First-principles data

Experiment gives TiCo2Sn (Fm-3m) a formation enthalpy of -154 kJ/mol (powder, 298 K, high-temperature direct synthesis calorimetry). r2SCAN gives full-Heusler TiCo<sub>2</sub>Sn a ΔH<sub>f</sub> of -0.39 eV per atom.
PET-OMAD-S (machine-learned potential) gives Hf2OsIn3 in P63/mmc a ΔH<sub>f</sub> of -0.01 eV per atom.